Computed values

[PET-OMat-S (machine-learned potential)] Y3Fe2Zn (P4/mmm): formation energy = 0.0 eV/atom
[r²SCAN] As2In5P2Sb (R3m, no. 160): formation energy = -0.3 eV/atom
[r²SCAN] In2O6SnZn (R3, no. 146): formation energy = -1.8 eV/atom
[RPA@r2SCAN] Al2Y (P6/mmm, no. 191) (remark: doubtful: it includes the strain energy of another functional's geometry): formation energy = -0.5 eV/atom; vs lab value: Al2Y (Fd-3m): formation enthalpy -160.4 kJ/mol (Calvet calorimetry)
[PET-OMat-S (machine-learned potential)] AuBaGa2Zn (Imm2, no. 44): formation energy = -0.5 eV/atom
[GGA-PBEsol] CdIn2O6Sn (R-3, no. 148): formation energy = -1.5 eV/atom
[PET-OMAD-S+D3(BJ) (machine-learned potential)] SSe2Si2Te (Cm, no. 8): formation energy = -0.3 eV/atom
[HSE] BP2Ru3Sc3 (P-62m, no. 189) (remark: doubtful: it includes the strain energy of another functional's geometry): formation energy = -1.3 eV/atom
[r2SCAN+SOC] Pt6SbZn (Fm-3m, no. 225): formation energy = -0.3 eV/atom
[DFT-LDA] Y3ScO6 (R-3): formation energy = -4.0 eV/atom
[r²SCAN] SrCu2O4 (I41/a): formation energy = -1.5 eV/atom
[DFT-LDA] Al2AsB4P5 (Cm, no. 8) (remark: doubtful: it includes the strain energy of another functional's geometry): formation energy = -0.2 eV/atom
[r2SCAN+SOC] AgIn2LaPt2 (Cccm, no. 66): formation energy = -0.6 eV/atom
[optPBE-vdW] CuSc2Sn (P4/mmm, no. 123): formation energy = -0.4 eV/atom
[WC] CsKLi2ZrS4 (P2) (remark: doubtful: it includes the strain energy of another functional's geometry): formation energy = -1.4 eV/atom
[r²SCAN] MoPd2 (Cmcm, no. 63): formation energy = -0.1 eV/atom
[GGA-PBEsol] CdMgTe2 (I-42d, no. 122): formation energy = -0.6 eV/atom
[HSE] RbNaTeBr4Cl2 (C2): formation energy = -1.1 eV/atom
[DFT-LDA] InLaS3 (Pnma, no. 62): formation energy = -1.5 eV/atom
[r2SCAN+rVV10] Ag5Sn (P-62m): formation energy = 0.0 eV/atom
[GGA-PBEsol] KVCl6 (F-43m): formation energy = -1.3 eV/atom
[PET-OMAD-S (machine-learned potential)] BaGa4Si4Sr3 (P-6m2, no. 187): formation energy = -0.5 eV/atom
[MS-PBEl] TaNbMoP3 (Cm) (remark: doubtful: it includes the strain energy of another functional's geometry): formation energy = -0.8 eV/atom
[r²SCAN] C4Nb3Ti (Cmmm, no. 65): formation energy = -0.8 eV/atom